DFT results

orthorhombic AlBN2 [Pmc21], at 6 GPa by PBEsol (remark: without LO-TO splitting) => highest-frequency Γ mode without LO–TO splitting 1029 cm^-1
orthorhombic GeAsSe [Pnna], +2.25% uniaxial strain along [010] by rVV10 (remark: without LO-TO splitting) => highest-frequency Γ mode without LO–TO splitting 292 cm^-1
InAl4P5 [R3m] by PET-OMAD-S (machine-learned potential) (remark: without LO-TO splitting) => highest-frequency Γ mode without LO–TO splitting 462 cm^-1
tetragonal HfNbRuZn [I4/mmm] by MACE-MPA-0 (machine-learned potential) (remark: doubtful: it relaxed to a cell whose proportions differ from the given one's by over 8%; without LO-TO splitting) => highest-frequency Γ mode without LO–TO splitting 200 cm^-1
rhombohedral Sn2Si7C [R3m], +1.5% biaxial strain in the (0001) plane, other dimensions held by MACE-MPA-0 (machine-learned potential) (remark: without LO-TO splitting) => highest-frequency Γ mode without LO–TO splitting 543 cm^-1
FrOsF6 [R-3m], +2% biaxial strain in the (10-10) plane, other dimensions held by r2SCAN (remark: without LO-TO splitting) => highest-frequency Γ mode without LO–TO splitting 673 cm^-1
orthorhombic Mn4Zn3GaPb4 [Amm2] by PBEsol (remark: not the ground state; without LO-TO splitting) => highest-frequency Γ mode without LO–TO splitting 246 cm^-1
V4CrMo3 [Fmmm] by HSE06 (remark: without LO-TO splitting) => highest-frequency Γ mode without LO–TO splitting 315 cm^-1
gamma-InSe [R3m], -3% uniaxial strain along [1-100] by PBEsol+D3(BJ) (remark: without LO-TO splitting) => highest-frequency Γ mode without LO–TO splitting 240 cm^-1 [lab value: unstrained InSe (gamma (layered), R3m): highest zone-centre phonon = 227 cm⁻¹ (Raman)]
La2NiCu [Amm2] by HSE06 (remark: without LO-TO splitting) => highest-frequency Γ mode without LO–TO splitting 137 cm^-1
1T-SiTe2, -2% uniaxial strain along [11-20] by HSE06+D3(BJ) (remark: without LO-TO splitting) => highest-frequency Γ mode without LO–TO splitting 358 cm^-1
orthorhombic Au2SiS3 [Cmc21] by r2SCAN+D3(BJ) (remark: without LO-TO splitting) => highest-frequency Γ mode without LO–TO splitting 546 cm^-1
L12 HfPt3 [Pm-3m], -2.25% biaxial strain in the (001) plane, other dimensions held by LDA (remark: without LO-TO splitting) => highest-frequency Γ mode without LO–TO splitting 200 cm^-1
cubic SrZn2In [F-43m], on the lattice of SrMg2In by PET-OMAD-S (machine-learned potential) (remark: without LO-TO splitting) => highest-frequency Γ mode without LO–TO splitting 129 cm^-1
tetragonal CsZn4BiAs2 [P4/mmm], -2% uniaxial strain along [001] by HSE06 (remark: without LO-TO splitting) => highest-frequency Γ mode without LO–TO splitting 216 cm^-1
tetragonal Sc3LiAl2 [P4/mmm] by PBEsol (remark: without LO-TO splitting) => highest-frequency Γ mode without LO–TO splitting 342 cm^-1
orthorhombic V3Ag [Cmmm] by HSE12s (remark: doubtful: it relaxed to a cell whose proportions differ from the given one's by over 8%; without LO-TO splitting) => highest-frequency Γ mode without LO–TO splitting 265 cm^-1
LaScO2Te [I4mm] by PBEsol (remark: without LO-TO splitting) => highest-frequency Γ mode without LO–TO splitting 473 cm^-1
orthorhombic Ag2O3 [Fdd2] by PBEsol (remark: without LO-TO splitting) => highest-frequency Γ mode without LO–TO splitting 577 cm^-1
trigonal Ga5Al3N7As [P3m1] by PBEsol (remark: without LO-TO splitting) => highest-frequency Γ mode without LO–TO splitting 778 cm^-1
orthorhombic PtGe, +1.5% biaxial strain in the (100) plane, other dimensions held by PBEsol (remark: without LO-TO splitting) => highest-frequency Γ mode without LO–TO splitting 242 cm^-1
monoclinic SnSe2O6 [P21/c], -2.4% biaxial strain in the (100) plane by HSE06 (remark: without LO-TO splitting) => highest-frequency Γ mode without LO–TO splitting 929 cm^-1
rhombohedral PdHgF6 [R-3], on the lattice of NiHgF6 by PBEsol (remark: without LO-TO splitting) => highest-frequency Γ mode without LO–TO splitting 583 cm^-1
orthorhombic HfTi2V6Mn3 [Immm] by r2SCAN (remark: without LO-TO splitting) => highest-frequency Γ mode without LO–TO splitting 315 cm^-1
trigonal ScTiN [P3m1] by PET-OMAD-S (machine-learned potential) (remark: without LO-TO splitting) => highest-frequency Γ mode without LO–TO splitting 559 cm^-1
tetragonal CaY2SnN [P4/mmm] by PET-MAD-S 1.6 (machine-learned potential) (remark: without LO-TO splitting) => highest-frequency Γ mode without LO–TO splitting 390 cm^-1
H [Pa-3], at 4 GPa by rVV10 (remark: without LO-TO splitting) => highest-frequency Γ mode without LO–TO splitting 4379 cm^-1 [lab value: H2 (P63/mmc) at ambient pressure: highest zone-centre phonon = 4150 cm⁻¹ (coherent Raman spectroscopy of the Q1(0) vibron)]
rhombohedral In2Ga3AsP4 [R3m] by r2SCAN (remark: without LO-TO splitting) => highest-frequency Γ mode without LO–TO splitting 373 cm^-1
tetragonal Al4NP2Sb [P-4m2], +1.6% biaxial strain in the (110) plane, other dimensions held by PBEsol (remark: without LO-TO splitting) => highest-frequency Γ mode without LO–TO splitting 464 cm^-1
hexagonal BaLaCu4 [P6/mmm], on the lattice of BaLaZn4 by PET-OMat-S (machine-learned potential) (remark: without LO-TO splitting) => highest-frequency Γ mode without LO–TO splitting 113 cm^-1
CuPt-ordered InGaAs2 [R3m] by PBEsol (remark: without LO-TO splitting) => highest-frequency Γ mode without LO–TO splitting 246 cm^-1
antiperovskite Sc3InN [Pm-3m], -3.6% uniaxial strain along [110], other dimensions held by optB88-vdW (remark: without LO-TO splitting) => highest-frequency Γ mode without LO–TO splitting 523 cm^-1